Formula; Symmetry; Case; experiment; Theory; Remark; Result
BaAgAs; P-6m2, No. 187; -; -; HSE06; -; theoretical Eg (direct) 0.95 eV
NaTlS2; P63/mmc; -; -; DD-r2SCANH with spin-orbit coupling; -; theoretical electronic band gap 1.74 eV
GdBi6Te2; P-3m1; -; -; r2SCAN; -; theoretical electronic band gap 0.00 eV
Tl₂PdI₄; P2₁/c, No. 14; -; -; r2SCAN+rVV10; -; mean atomic volume 35.5 Å^3/atom
LiCO₂Br; I4/m, No. 87; -; -; r2SCAN+rVV10; -; magnetic moment 0.00 Bohr magnetons per atom
LiCu₃BrCl₃; R3m, No. 160; -; -; r2SCAN+rVV10; -; "G-modulus 9 GPa; elastic modulus 25 GPa"
elpasolite-type K₂NaGaF₆; Fm-3m, No. 225; -; -; r2SCAN; -; mean atomic volume 13.9 Å^3/atom
Rh3Sn; Pm-3m; -; -; PBE; -; magnetic moment 0.00 Bohr magnetons per atom
iron(III) bromide (FeBr₃); P6₃/mcm, No. 193; -; -; r2SCAN+rVV10; -; theoretical electronic band gap 1.02 eV
LiVI₃; R-3, No. 148; -; -; r2SCAN+rVV10; -; formation energy from the elements -1.02 eV/atom
In₂TeS; R3m, No. 160; temperature: 300; -; r2SCAN+rVV10; -; "four-phonon scattering fraction for heat-carrying modes at room temperature from the Boltzmann transport equation with r2SCAN 13 %; Λ50 at room temperature (phonon BTE, r2SCAN) 60.3 nm"
Te₂SO₇; Pmn2₁, No. 31; -; -; PBE; -; formation energy from the elements -1.12 eV/atom
PdIn₃; Cmcm, No. 63; -; -; r2SCAN; -; mean atomic volume 22.9 Å^3/atom
YWCo₃B₄; P2₁/m, No. 11; -; -; r2SCAN; -; formation energy from the elements -0.32 eV/atom
MnFeF₆; P2/c, No. 13; -; -; r2SCAN+U; -; "largest atom-resolved magnetic moment 4.03 μ_B; magnetic polarization J 0.00 T; energy change from FM to the most stable non-FM ordering -64 meV per magnetic atom"
YB₂C₂; P4/mbm, No. 127; (101) face; -; r2SCAN; -; surface energy 1.91 J/m²
LiF·H₂O; P2, No. 3; -; -; r2SCAN+rVV10; -; mean atomic volume 7.6 Å^3/atom
Cs2AgSr2I5; P4/mmm; -; -; HSE06; -; theoretical electronic band gap 2.23 eV
Ti₃AuH₃; Pm-3n, No. 223; -; -; r2SCAN; -; magnitude of the volume change on inserting all its H 11.3 %
zirconium trichloride (ZrCl₃); P3₁12, No. 151; -; ZrCl3 (C2/m): volume = 40.84 Å³/atom (diffraction); r2SCAN+rVV10; -; mean atomic volume 24.0 Å^3/atom
CeAlSi; I4₁md, No. 109; -; -; PBE; -; magnetic moment 0.31 Bohr magnetons per atom
RbTiCl4; Cmcm; -; -; r2SCAN+U+rVV10; -; mean atomic volume 27.6 Å^3/atom
Ba4Bi3; I-43d; -; -; HSE06; -; theoretical electronic band gap 0.00 eV
ScZrGe₃; Pmmn, No. 59; -; -; r2SCAN; -; "mass density 6.34 g/cm3; atomization energy per atom 4.99 eV/atom; DOS at EF 0.443 per eV per atom"
Cs₂LiRuI₆; P-3m1, No. 164; -; -; r2SCAN+rVV10; the magnetic order is undecided; magnetic moment 0.10 Bohr magnetons per atom
TlCd2Se3; P1; -; -; r2SCAN+rVV10; -; theoretical electronic band gap 1.34 eV
MgCoFeO₄; Imma, No. 74; -; -; HSE06; -; theoretical electronic band gap 2.10 eV
NaCuC₂; P4/mmm, No. 123; -; -; r2SCANh; -; formation energy from the elements 0.28 eV/atom
Sr₂CaTeO₆; Fm-3m, No. 225; -; Sr2CaTeO6 (monoclinic double perovskite, P21/c): band gap = 3.75 eV (ceramic, UV-vis diffuse reflectance); HSE06; -; theoretical electronic band gap 5.32 eV
Ca₅Ga₂As₆; Pbam, No. 55; -; -; r2SCAN+rVV10; -; K0 56 GPa
K2Li4Mn3S6; Cmm2; -; -; r2SCAN; -; "largest atom-resolved magnetic moment 4.08 μ_B; magnetic polarization J 0.19 T; energy change from FM to the most stable non-FM ordering -369 meV per magnetic atom"
V₃MoC₄; Pm-3m, No. 221; -; -; r2SCAN; -; mean atomic volume 9.3 Å^3/atom